Calculated properties

At the hybrid DFT (HSE06) level, SrPdSe (#109) shows a calculated energy gap of 0.66 eV. At the TASK level, CsCl-type rhodium aluminide (+2% biaxial strain in the (110) plane) shows a calculated energy gap of 0.00 eV. According to HISS, Ta₄ReTe₁₀ (#8) (-1% biaxial strain in the (001) plane) has a calculated energy gap of 0.00 eV. According to DFT (PBEsol), Hf₄GaSe₈ (#216) (on the lattice of Hf4GaS8) has a calculated energy gap of 0.00 eV. At the DD-RSH-CAM level, Hf₂PtS₆ (#164) shows a calculated energy gap of 1.42 eV. As measured, unstrained LuI3 (R-3) has a band gap of 4.2 eV. According to HSE06+D3, lutetium triiodide (LuI₃) (#176) (+3.6% shear strain between [0001] and [11-20]) has a calculated energy gap of 3.34 eV. According to PBEsol0, RbLiGeF₆ (#149) (+3% biaxial strain in the (11-20) plane, other dimensions held) has a calculated energy gap of 9.21 eV. According to OFR2, CaVS3 (Pnma) has a calculated energy gap of 0.00 eV. At the WC level, Sr₂RuS₄ (#139) (at 1 GPa) shows a calculated energy gap of 0.00 eV. At the rev-vdW-DF2 level, C₂ClNO (#2) shows a calculated energy gap of 3.10 eV. At the DFT (PBEsol) level, Cu6PbWS8 (F-43m) shows a calculated energy gap of 0.00 eV. According to RS-DDH, CH7F5N6O2S (P-1) (at 2 GPa) has a calculated energy gap of 6.88 eV. At the DFT-LDA level, SrTe₃ (#113) (at 0.5 GPa) (remark: doubtful: the k-points may have missed a band edge, or a crossing of bands) shows a calculated energy gap of 0.54 eV. According to hybrid DFT (HSE06), Mo2AuSe4 (Fd-3m) (on the lattice of Cr2AuSe4) has a calculated energy gap of 0.00 eV. According to rev-vdW-DF2, SnPt₂S₄Se₂ (#156) (+1.5% biaxial strain in the (0001) plane) (remark: doubtful: the gap is so narrow that the bands may be crossed or inverted) has a calculated energy gap of 0.08 eV. In experiments on TlFeSe2 (C2/m), the band gap is 0.68 eV (electrical conductivity vs temperature). According to hybrid DFT (HSE06), TlFeSe₂ (#12) (remark: not the ground state; doubtful: it relaxed to a cell whose proportions differ from the given one's by over 8%) has a calculated energy gap of 0.00 eV. According to hybrid DFT (HSE06), Nb₂V₂Cr₆CoNi (#10) has a calculated energy gap of 0.00 eV. In experiments on unstrained ZnTe (F-43m), the band gap is 2.3 eV (300 K). According to hybrid DFT (HSE06), zinc telluride (ZnTe) (#181) (-2% biaxial strain in the (10-10) plane) has a calculated energy gap of 1.25 eV. Experimentally, SnC2N2S2 (P-1) has an optical gap of 3.37 eV (powder, diffuse reflectance). According to hybrid DFT (HSE06), SnC₂N₂S₂ (#2) has a calculated energy gap of 3.15 eV. According to sX-LDA, ReSeTe (P-1) has a calculated energy gap of 0.54 eV. According to optB88-vdW, Ti₄N₅ (#87) (+5.4% shear strain between [110] and [001]) has a calculated energy gap of 0.00 eV. At the mBJ level, YBiO₄ (#141) (on the lattice of YVO4) shows a calculated energy gap of 2.69 eV. At the hybrid DFT (HSE06) level, LiFeF₆ (#148) shows a calculated energy gap of 3.68 eV. According to hybrid DFT (HSE06), Pt₃C (#182) has a calculated energy gap of 0.00 eV. According to LC-ωPBE, MnAl₂TiO₆ (#146) (+1% biaxial strain in the (0001) plane, other dimensions held) (remark: not the ground state) has a calculated energy gap of 8.86 eV. At the AM05 level, CsHgTlCl₆ (#149) (+3% uniaxial strain along [11-20]) shows a calculated energy gap of 2.10 eV. According to DFT (r2SCAN), TaWCo6 (Pmm2) (+1% biaxial strain in the (001) plane) has a calculated energy gap of 0.00 eV. At the AM05 level, ordered AgAl₀.₅Ga₀.₅Te₂ (#7) shows a calculated energy gap of 0.68 eV. Measurements on unstrained InSe (γ, R3m) find a band gap of 1.29 eV. At the HISS level, indium(II) selenide (InSe) (#12) (+1% uniaxial strain along [100]) shows a calculated energy gap of 2.17 eV. When MoC (phase not stated) is measured, the band gap is 0 eV (a metal, no gap). At the PBEsol+DMFT level, MoC (P63/mmc) shows a calculated energy gap of 0.00 eV. At the DFT (r2SCAN) level, Hf2Mn2Zn (Immm) shows a calculated energy gap of 0.00 eV. According to HSE03, In2B2Al3Sb7 (R3m) has a calculated energy gap of 0.00 eV.